Computed values

When Co2Y2LaB2O3 (I4/mmm) (-0.5% (001) biaxial strain) is calculated with PBEsol+DMFT, the largest screened d-shell local moment in the paramagnetic phase is 0.067 μ_B, the largest instantaneous d-shell magnetic moment is 1.343 μ_B and the mass enhancement m*/m is 1.098.
We ran GW (G₀W₀@r²SCAN) on SnInCuTe4 (I-4) and found that its computed electronic band gap is 1.1 eV.
We ran rVV10 on C7H3F2Bi (P21/m) and found that its average volume per atom is 13 Å^3/atom.
We ran PET-OMat-S (machine-learned potential) on ZrNi2Sb2 (I4/mmm) and found that its C44 is 17.55 GPa, its Poisson's ratio (Hill) is 0.400, its aggregate compressional wave velocity V_P is 4.271 km s⁻¹, its polycrystalline transverse sound velocity is 1.744 km s⁻¹ and its Debye temperature from elastic wave velocities is 223.2 K.
We ran PBEsol on WRu4 (I4/m) and found that its softest optical mode frequency at q = 0 (negative if unstable) is 134.6 cm⁻¹.
We ran MACE-MPA-0 (machine-learned potential) on In3Y6O2 (I4/mmm) (remark: without LO-TO splitting) and found that its highest-frequency Γ mode without LO–TO splitting is 299 cm⁻¹.
When TiMoS4 (P-6m2) (+1% biaxial strain in the (0001) plane) is calculated with r2SCAN, the density of states within about 0.2 eV of the Fermi energy is 0.311 states/eV per atom.
When 1T-vanadium diselenide (pressurized to 0.5 GPa) is calculated with rVV10, the net magnetic moment μ is 0.3 Bohr magnetons per atom.
We ran BEEF-vdW on RuSrAs (P4/nmm) and found that its E_f is -0.6 eV per atom.
When 1T-platinum diselenide (P-3m1) (under uniaxial strain of -1% in the [11-20] direction) is calculated with r²SCAN+D3(BJ), the cell length a is 3.730 Å, the unit-cell parameter c is 5.255 Å, the D_calc is 9.316 g/cm³, the average distance from each atom to its closest neighbor is 2.509 Å, the shortest bond length from Se to its first coordination sphere is 2.509 Å and the d_max from Se to its first coordination shell is 2.515 Å. In experiments on unstrained PtSe2 (Cd(OH)2 type, P-3m1), a = 3.728, c = 5.081 Å (293 K, X-ray powder diffraction). In experiments on unstrained PtSe2 (P-3m1), the density is 9.53 g/cm³.
When ZnNi3Y2Ge4 (P-4m2) (pressurized to 4 GPa) is calculated with HSE06, the density of states within about 0.2 eV of the Fermi energy is 0.260 states/eV per atom.
When In2Ni3 (Fddd) is calculated with PBEsol, the E_f is 0.1 eV per atom.
When HfTa2Pt2S10 (C2/m) (at 1.5 GPa) is calculated with r²SCAN+D3(BJ), the average volume per atom is 19 Å^3/atom.
When ordered Sn0.625Ge0.375O (P4mm) (-1.2% (001) biaxial strain) is calculated with HSE06@PBE, the computed direct band gap is 2.139 eV.
We ran MACE-MPA-0 (machine-learned potential) on MoPSb (Cmc2_1) (-0.8% (100) biaxial strain) and found that its average volume per atom is 18 Å^3/atom.
We ran r²SCAN+rVV10 on C2H8CdN2O4Te2 (P21/c) (at 8 GPa) and found that its effective mass of electrons is 1.14 m₀.
When Ge5SnS5Se (P3m1) (pressurized to 4.5 GPa) is calculated with PBEsol, the average volume per atom is 19 Å^3/atom.
When Cu3IrTa4 (Pmmm) (under uniaxial strain of +2.25% in the [010] direction) is calculated with r2SCAN, the cell length a is 3.825 Å, the b-axis lattice constant is 4.055 Å, the unit-cell parameter c is 7.787 Å, the D_calc is 15.22 g/cm³, the average distance from each atom to its closest neighbor is 2.725 Å and the shortest bond length from Ir to its first coordination sphere is 2.743 Å.
We ran PBEsol on CdSnTe2 (R3m) and found that its average volume per atom is 39 Å^3/atom.
We ran MACE-MPA-0 (machine-learned potential) on CrTaTi (Imma) and found that its softest optical mode frequency at q = 0 (negative if unstable) is 83.88 cm⁻¹.
We ran WC on FeCo3Al2 (P4/mmm) and found that its average volume per atom is 11 Å^3/atom.
When NiRuSc2 (P4/mmm) is calculated with PET-OMat-S (machine-learned potential), the K_0 is 118 GPa.
When GaTlSSe (P6_3mc) (under uniaxial strain of +1.2% in the [11-20] direction) is calculated with rev-vdW-DF2, the strain-induced change in total energy is 0.612 meV atom⁻¹ and the uniaxial tensile stress (negative in compression) is 0.666 GPa.
We ran OFR2 on Zn3PdBa (Pm-3m) and found that its average volume per atom is 23 Å^3/atom.
When Co5RuMo2 (Amm2) is calculated with r2SCAN (remark: doubtful: a missing or small moment may come from starting with too little spin, or none), the density of states within about 0.2 eV of the Fermi energy is 0.884 states/eV per atom.
We ran optB88-vdW on a two-dimensional structure of K2O (dipotassium oxide) (same cell size and shape as Tl2O) (remark: doubtful: the pseudopotential, basis or grid may have caused an error) and found that its computed direct band gap is 0.903 eV.
We ran r²SCAN+SOC on In4GaP5 (I-4) and found that its orientationally averaged effective hole mass (harmonic average) is 0.187 m₀.
We ran HSE06 on Pt5ScSb (P4/mmm) (pressurized to 3 GPa) and found that its computed electronic band gap is 0.0 eV.
We ran optB86b-vdW on Pt10CuNi (P2/m) and found that its net magnetic moment μ is 0.1 Bohr magnetons per atom.
When rhombohedral silver bismuth selenide (R-3m) is calculated with r²SCAN+rVV10, the computed direct band gap is 1.152 eV.
When TlSbTe2 (thallium antimony telluride) (R-3m) (pressurized to 1.5 GPa) is calculated with PET-OMat-S (machine-learned potential), the average volume per atom is 33 Å^3/atom. When TlSbTe2 (R-3m) at ambient pressure is measured, the volume is 32.93 Å³/atom (diffraction).
We ran r2SCAN on ZnCdSi2O6 (P3m1) and found that its median optical excitation energy is 9.380 eV.